Calculated properties

- Fe9Ti7O24 [P1, triclinic]: r²SCAN+U+rVV10 (remark: without LO-TO splitting) highest phonon wavenumber at q = 0 (without LO–TO splitting) 722 1/cm
- Cu2MgSiS4 [Pmn21, orthorhombic]: Boltzmann equation in r²SCAN fraction of the phonon thermal conductivity carried by interband tunneling at 300 K (r2SCAN BTE) 3.71 %, ratio of maximum to minimum directional lattice thermal conductivity at 300 K from the Boltzmann transport equation with the r2SCAN functional 1.31, κ_lat along the lowest-conductivity axis (T = 300 K, BTE, r²SCAN) 4.09 W/m-K, average phonon linewidth-to-frequency ratio at 300 K from the Boltzmann transport equation with r2SCAN 2.70 %, r2SCAN direction-averaged lattice thermal conductivity κ_L at 300 K 4.79 W/m-K
- CuZn2InSe4 [I-42m, tetragonal]: DFT (r2SCAN) electronic dielectric permittivity ε_el (r2SCAN meta-GGA) 8.03
- MgHf3N4 [Pm-3m, cubic]: DFT-PBEsol D_calc 11.47 g/cm3, energy above the lowest-energy combination of other phases -17 meV per atom, DOS(E_F) 0.15 per eV per atom
- Sr2CoGe2O7 [P-421m]: r²SCAN+U magnetic moment 0.00 μB/atom [experiment: saturation moment per atom = 0.285 μB (in a saturating field, in the basal plane, 1.4 K, pulsed-field magnetization)]
- Sr2Zn(OH)6 (strontium hexahydroxozincate) [P21/c, monoclinic]: r²SCAN+rVV10 shear modulus G 35 GPa, Young's modulus 89 GPa
- KLi2BO3 [Pnma, orthorhombic]: DD-r²SCANH calculated band gap E_g 8.62 eV
- Th2Rh2Pb [P4/mbm, tetragonal]: DFT (r2SCAN) magnetic moment 0.00 μB/atom